Calculated properties

formula; space group; system; theory; remark; result; measured
InAlCTe; R3m; (11-20) surface, 3.9 Å film; PBEsol; -; electron affinity 3.7 eV; -
Ge3Si3N8; R3; neutral Ge vacancy, 28-atom cell; PBEsol; -; net spin moment of the cell 4 μB; -
orthorhombic ordered GeS₀.₅Se₀.₅; Pmc2₁; isolated sheet, layer count 1; LDA; -; electron affinity 3.6 eV; -
CaSi₂; -; (112̄0) surface slab, roughly 12 Å in thickness, outermost Ca sites occupied by La; PBEsol; -; "mean distance to the nearest neighbour 2.595 Å; height between the outermost atoms 10.08 Å; distance from a replaced site to the nearest atom of the rest of the film 3.112 Å"; -
orthorhombic ordered Hf₀.₅Ti₀.₅Si; Pmc2₁; -; PBE; -; formation energy -0.8 eV/atom; -
2H-SnS2; P-3m1; sheet, 4 layers; optB88-vdW; -; electron affinity 5.8 eV; SnS2 (P-3m1): electron affinity = 4.16 eV (single crystal, 300 K, slight surface contamination, possible band bending, XPS and IPES)
rhombohedral InGaO₃(0001) surface; R3̄; 9.4 Å thick; PBEsol; -; ionization energy 6.4 eV; -
monoclinic KAg₃Se₂; C2/m; -; PBEsol; -; mean distance from K to its 18 nearest neighbours 3.780 Å; -
bulk Janus 3R-MoSSe; -; isolated sheet, number of layers: 3; PBE+D3(BJ); -; computed smallest direct gap 0.607 eV; -
α-SnO; -; -; r²SCAN; doubtful: the gap is so narrow that the bands may be crossed or inverted; computed band gap 0.1 eV; band gap = 0.7 eV
3C-SiC; F-43m; (110) surface, 4.6 Å film, hydrogen-capped; HSE06@PBE; -; computed smallest direct gap 3.876 eV; bulk SiC (cubic, F-43m): smallest direct gap = 6.0 eV (300 K)
2H-AlP(101̄0) surface; -; 16.7 Å thick; PBE+D3(BJ); -; ionization energy 5.6 eV; -
monoclinic NbVO₅(0 1 0) surface; Cm; 9.2 Å thick; r²SCAN; -; "mean distance to the nearest neighbour 1.735 Å; distance between the film's outermost nuclei 8.479 Å; shortest distance between two atoms 1.582 Å"; -
TaVO4; Cmmm; (100) surface, 13.1 Å film; vdW-DF; -; "density of states within about 0.2 eV of the Fermi level 0.408 states/eV per atom; spin polarisation near the Fermi level 72.54 %; largest spin moment on one atom 1.886 μB"; -
GaBP2; P3m1; neutral B-on-Ga antisite, 36-atom cell, from the pure elements; PBE; doubtful: it includes the strain energy of another functional's geometry; formation energy -1.0 eV; -
zinc-blende SiGe; F-43m; (110) surface, 6.0 Å film, hydrogen-capped; HSE06; -; ionization energy 5.2 eV; -